{"formula": "L10 VIr", "sg": "P4/mmm", "xc": "PET-OMat-S (machine-learned potential)", "volume [Å³/atom]": 13.9, "experimental value": "volume 14.00 Å³/atom (diffraction)"}
{"formula": "Rh3Co3V2", "sg": "R-3m", "case": "1/1 superlattice", "xc": "SevenNet-l3i5 (machine-learned potential)", "volume [Å³/atom]": 12.7}